{"formula": "Ba2OTe", "sg": "P4/nmm", "xc": "WC", "calculated smallest valence-to-conduction band gap at the same k-point [eV]": 1.697, "expt.": "band gap = 2.93 eV (single crystal, optical absorption edge)"}
{"formula": "Cu2InGaS4", "sg": "I-4", "xc": "r2SCAN0", "calculated smallest valence-to-conduction band gap at the same k-point [eV]": 4.111}
{"formula": "Cs₄GaBr₅", "sg": "I4", "xc": "TASK", "calculated smallest valence-to-conduction band gap at the same k-point [eV]": 5.512}
{"formula": "Ba₂AgAsO₆", "sg": "I4/m", "case": "at the lattice parameters of Ba₂AgSbO₆", "xc": "r2SCAN+rVV10", "calculated smallest valence-to-conduction band gap at the same k-point [eV]": 0.769}
{"formula": "Y₂Sc₂GaN₅", "sg": "Immm", "xc": "HSE", "calculated smallest valence-to-conduction band gap at the same k-point [eV]": 1.858}
{"formula": "CsKLuInCl6", "sg": "R3", "xc": "PBE0", "calculated smallest valence-to-conduction band gap at the same k-point [eV]": 5.130}
{"formula": "SiGe", "sg": "Imm2", "case": "-2.4% (001) biaxial strain, out-of-plane dimension fixed", "xc": "mBJ", "calculated smallest valence-to-conduction band gap at the same k-point [eV]": 1.050}
{"formula": "h-BN", "sg": "P6₃/mmc", "case": "+1% [112̄0] uniaxial strain", "xc": "DD-RSH-CAM", "calculated smallest valence-to-conduction band gap at the same k-point [eV]": 7.009, "expt.": "BN (hexagonal (h-BN), P63/mmc): smallest direct gap = 6.4 eV (film, 300 K, photocurrent spectroscopy)"}
{"formula": "Li₂O", "sg": "Pnma", "xc": "HSE", "calculated smallest valence-to-conduction band gap at the same k-point [eV]": 7.522}
{"formula": "Fr₂YInI₆", "sg": "Fm3̄m", "xc": "LDA (VWN)", "calculated smallest valence-to-conduction band gap at the same k-point [eV]": 2.351}
{"formula": "Zr₂Pt₂GaSb", "sg": "I4̄2d", "case": "under 4 GPa", "xc": "LAK", "calculated smallest valence-to-conduction band gap at the same k-point [eV]": 1.465}
{"formula": "Ca₂MgTe₃", "sg": "P3̄m1", "xc": "DD-r2SCANH", "calculated smallest valence-to-conduction band gap at the same k-point [eV]": 3.771}
{"formula": "NaCuAl₂Se₄", "sg": "I4̄", "xc": "LC-ωPBE", "calculated smallest valence-to-conduction band gap at the same k-point [eV]": 7.616, "Voigt–Reuss–Hill shear modulus [GPa]": 18.58, "polycrystalline Young's modulus (Hill) [GPa]": 50.32, "C11 [GPa]": 78.97, "C12 [GPa]": 45.20, "C13 [GPa]": 50.27}
{"formula": "AlSiP", "sg": "R3m", "case": "ε_biax = +2.25% in the (112̄0) plane", "xc": "vdW-DF-cx", "calculated smallest valence-to-conduction band gap at the same k-point [eV]": 1.703}
{"formula": "4H-SiC", "case": "[0001], [11̄00] shear strain component = +1.5%", "xc": "RS-DDH", "calculated smallest valence-to-conduction band gap at the same k-point [eV]": 4.457, "expt.": "unstrained SiC (3C, F-43m): smallest direct gap = 5.8 eV (X5v-X1c critical point transition, assigned with band calculation, reflectivity)"}
{"formula": "ZrPtGe", "sg": "F4̄3m", "case": "-4.5% (001) biaxial strain, out-of-plane dimension fixed", "xc": "r²SCAN", "calculated smallest valence-to-conduction band gap at the same k-point [eV]": 2.161}
{"formula": "Mg₃BN₃", "sg": "P4/mmm", "case": "ε_biax = +1.6% in the (001) plane", "xc": "MS0", "calculated smallest valence-to-conduction band gap at the same k-point [eV]": 0.751}
{"formula": "Sr₂AgO₂Br", "sg": "R3̄m", "xc": "evGW0@r2SCAN", "calculated smallest valence-to-conduction band gap at the same k-point [eV]": 4.700}
{"formula": "InAl₃P₂As₂", "sg": "Pmm2", "case": "at the lattice parameters of GaAl₃P₂As₂", "xc": "r²SCAN", "calculated smallest valence-to-conduction band gap at the same k-point [eV]": 1.617}
{"formula": "TiSnPtS₆", "sg": "R3", "case": "under 4 GPa", "xc": "r2SCAN+D3(BJ)", "calculated smallest valence-to-conduction band gap at the same k-point [eV]": 0.679}
{"formula": "Li₂HgS₂", "sg": "I4/mmm", "xc": "r2SCANh", "calculated smallest valence-to-conduction band gap at the same k-point [eV]": 1.818}
{"formula": "RbAuI₂", "sg": "P6₃/mmc", "xc": "r2SCAN0", "calculated smallest valence-to-conduction band gap at the same k-point [eV]": 5.117}
{"formula": "NaSbO₂", "sg": "C2/c", "xc": "r²SCAN", "calculated smallest valence-to-conduction band gap at the same k-point [eV]": 1.819}
{"formula": "KLaSn₂O₆", "sg": "Imm2", "xc": "WC", "calculated smallest valence-to-conduction band gap at the same k-point [eV]": 1.917}
{"formula": "In₂Ga₅P₃As₄", "sg": "R3m", "xc": "r²SCAN", "calculated smallest valence-to-conduction band gap at the same k-point [eV]": 0.970}
{"formula": "CuInI4", "sg": "I-4", "xc": "TPSSh", "calculated smallest valence-to-conduction band gap at the same k-point [eV]": 2.143}
{"formula": "FrNa₂AsS₄", "sg": "I4̄2m", "case": "ε_biax = +2.25% in the (100) plane", "xc": "HSE", "calculated smallest valence-to-conduction band gap at the same k-point [eV]": 3.346}
{"formula": "Sc₂ZnGeN₄", "sg": "I4̄", "case": "+2.4% (110) biaxial strain, out-of-plane dimension fixed", "xc": "HISS", "calculated smallest valence-to-conduction band gap at the same k-point [eV]": 4.600}
{"formula": "MgZnSe₂", "sg": "R3̄m", "case": "ε_biax = -1.2% in the (101̄0) plane", "xc": "r²SCAN", "calculated smallest valence-to-conduction band gap at the same k-point [eV]": 1.150}
{"formula": "pyrite-type MgO₂", "case": "-1.5% [001] uniaxial strain", "xc": "HSE", "calculated smallest valence-to-conduction band gap at the same k-point [eV]": 6.682, "E_strained − E_unstrained [meV per atom]": 1.560, "tension-positive uniaxial stress [GPa]": -3.565, "expt.": "MgO2 (Pa-3): optical gap = 4.41 eV (nanostructure, UV-Vis absorption)"}
{"formula": "CuAlS₂", "sg": "P6₃/mmc", "case": "+2.4% [112̄0] uniaxial strain", "xc": "LDA (VWN)", "calculated smallest valence-to-conduction band gap at the same k-point [eV]": 1.482, "expt.": "unstrained CuAlS2 (chalcopyrite, I-42d): band gap = 3.5 eV"}
{"formula": "Sn3S2Se4", "sg": "P-3m1", "case": "+1.5% biaxial strain in the (0001) plane", "xc": "rVV10", "remark": "doubtful: it relaxed to a cell whose proportions differ from the given one's by over 8%", "calculated smallest valence-to-conduction band gap at the same k-point [eV]": 0.205}